First-principles data

LaRuBiO6 (space group P312) by HSE06 -> calculated E_gap 1.33 eV
triclinic BaSrPb2Br8 (space group P-1, #2) by RS-DDH+SOC -> calculated E_gap 4.16 eV
K2NiF4-type calcium orthosilicate by r2SCAN -> calculated E_gap 4.88 eV
monoclinic AlIn3S6 (space group Cm, #8) by HSE06 -> calculated E_gap 2.91 eV
tetragonal AgTlTe (space group P4/nmm, #129) by HSE06 -> calculated E_gap 0.97 eV
kawazulite (Bi2Te2Se), +3% strain applied along the [1-100] axis by PBE0 -> calculated E_gap 1.00 eV [measured: unstrained Bi2Te2Se (kawazulite, rhombohedral tetradymite-type, R-3m): band gap = 0.28 eV (295 K, infrared transmission)]
LaGaSe2 (space group P21), +2% biaxial strain in the (001) plane by LDA -> calculated E_gap 0.61 eV
orthorhombic calcium indium sulfide (space group Cccm, #66), at the lattice parameters of CaGa2S4 by HSE06 -> calculated E_gap 3.19 eV [measured: unstrained CaIn2S4 (Fd-3m): band gap = 1.98 eV]
monoclinic InSeF (space group C2/m, #12) by LDA -> calculated E_gap 0.76 eV
cubic RbK2P (space group Fm-3m, #225) by vdW-DF3-opt1 -> calculated E_gap 1.06 eV
tetragonal Sc3Cu2Zn (space group P4/mmm, #123) by PBEsol+SOC -> calculated E_gap 0.00 eV
tetragonal Sc2RhSn (space group P4/mmm, #123) by HSE06 -> calculated E_gap 0.00 eV
rhombohedral ScSnSbTe4 (space group R3m, #160), uniaxial strain ∥ [0001]: +2%, transverse dimensions constant by HSE06 -> calculated E_gap 0.70 eV
hexagonal gallium mononitride, +1% equibiaxial strain in (10-10) by DD-r2SCANH -> calculated E_gap 3.34 eV [measured: unstrained GaN (2H, P63mc): band gap = 3.44 eV (direct)]
SnSiGe2 (space group P-4m2), -2.25% biaxial strain in the (001) plane by TASK -> calculated E_gap 0.57 eV
orthorhombic Ag2CdPbS2Se2 (space group Fmm2, #42) by PBEsol+D3 -> calculated E_gap 0.00 eV
tetragonal ZrAgGa2 (space group P4/mmm, #123), external pressure of 1.5 GPa by HSE06 -> calculated E_gap 0.00 eV
TiPt6Pd (space group P4/mmm), -2% biaxial strain in the (001) plane by HSE06 -> calculated E_gap 0.00 eV
Rb5AuI4 (space group I4/mmm), +0.5% biaxial strain in the (001) plane by r2SCAN -> calculated E_gap 3.36 eV
rhombohedral BiAlO3 by optB88-vdW -> calculated E_gap 2.61 eV
hexagonal dilithium peroxide (space group P-62m, #189) by HSE12 -> calculated E_gap 4.87 eV [measured: LiO (P63/mmc): optical gap = 3.0 eV (powder, 295 K, UV/Vis diffuse reflectance)]
monoclinic nickel tungsten oxide (space group P2/c, #13), +1.5% equibiaxial strain in (010) by HSE06 (remark: not the ground state) -> calculated E_gap 3.60 eV [measured: unstrained NiWO4 (monoclinic wolframite, P2/c): band gap = 3.0 eV (powder, 300 K, optical absorption)]
tetragonal zirconium(IV) oxide (space group P4_2/nmc, #137), -2% strain applied along the [001] axis by HSE12 -> calculated E_gap 6.04 eV [measured: unstrained ZrO2 (tetragonal, P42/nmc): band gap = 5.8 eV]
1T-PdSe2 (space group P-3m1), at 15 GPa by HSE12s -> calculated E_gap 0.00 eV [measured: PdSe2 (layered pentagonal, Pbca) at ambient pressure: band gap = 0.5 eV (optical transmission and reflection)]
monoclinic Mg4ZnCdS6 (space group C2/m, #12), external pressure of 15 GPa by DD-RSH-CAM -> calculated E_gap 3.39 eV
rhombohedral CdPtH6 (space group R-3, #148), at the lattice parameters of PdPtH6 by HSE06 -> calculated E_gap 1.85 eV
MgSe (space group Pmmn) by M08-HX -> calculated E_gap 5.54 eV [measured: MgSe (zincblende, F-43m): band gap = 4.0 eV]
orthorhombic Cs2GeP2 (space group Ibam, #72), -1.2% equibiaxial strain in (100) by LDA -> calculated E_gap 0.94 eV
Li5HBr3F (space group Cm) by PBEsol -> calculated E_gap 3.91 eV
tetragonal Ti4Ru4C3N (space group I4mm, #107) by HISS -> calculated E_gap 0.00 eV
FeC2N2S2 (space group P-1) by HSE06 -> calculated E_gap 2.77 eV [measured: FeC2N2S2 (C2/m): band gap = 3.2 eV (powder, diffuse reflectance)]
NbPtCu4 (space group F-43m) by r2SCAN -> calculated E_gap 0.00 eV